DFT results

GaMg₂Pd₃ [P-3m1]
functional: PBEsol+SOC
mean density of states in a window of roughly ±0.2 eV centred on E_F: 0.395 states/eV per atom

RhScTi [P4/nmm], at the lattice parameters of ScTiCu
functional: r2SCAN+SOC
mean density of states in a window of roughly ±0.2 eV centred on E_F: 0.927 states/eV per atom

MnP-type nickel monosilicide [Pnma], biaxial ε_∥ = +4.5%, (001) plane
functional: optB86b-vdW
mean density of states in a window of roughly ±0.2 eV centred on E_F: 0.260 states/eV per atom
E_strained − E_unstrained: 37.74 meV/atom
mean biaxial stress (tension positive): 10.47 GPa

iridium, +0.8% uniaxial strain parallel to [110]
functional: r2SCAN
mean density of states in a window of roughly ±0.2 eV centred on E_F: 0.885 states/eV per atom
mean Fermi velocity ⟨v_F⟩: 8.102 10⁵ m/s
direction-averaged Drude plasma frequency: 10.78 eV
direction-averaged ρλ: 3.720 10⁻¹⁶ Ω m²
E_strained − E_unstrained: 1.675 meV/atom
σ_uniaxial (tensile > 0): 4.699 GPa
measured: Ir (Fm-3m): product of resistivity and mean free path = 3.8 10⁻¹⁶ Ω m² (film, 295 K, by Fuchs' model, Fuchs-Sondheimer fit of resistivity against thickness)

Nb₃Ru [Immm]
functional: r2SCAN+SOC
mean density of states in a window of roughly ±0.2 eV centred on E_F: 0.584 states/eV per atom
mean Fermi velocity ⟨v_F⟩: 5.512 10⁵ m/s

CuGa₆La [P4/mmm]
functional: r2SCAN+SOC
mean density of states in a window of roughly ±0.2 eV centred on E_F: 0.206 states/eV per atom

Re3N [P-6m2]
functional: rMS-RPBEl
mean density of states in a window of roughly ±0.2 eV centred on E_F: 0.433 states/eV per atom
mean Fermi velocity ⟨v_F⟩: 6.128 10⁵ m/s

AlNi₂Pd [P4/mmm], under 5 GPa pressure
functional: v2-sregTM
mean density of states in a window of roughly ±0.2 eV centred on E_F: 0.660 states/eV per atom
mean Fermi velocity ⟨v_F⟩: 3.084 10⁵ m/s
spin polarization ratio near the Fermi energy: -61.37 %
largest local magnetic moment (spin contribution): 0.377 Bohr magnetons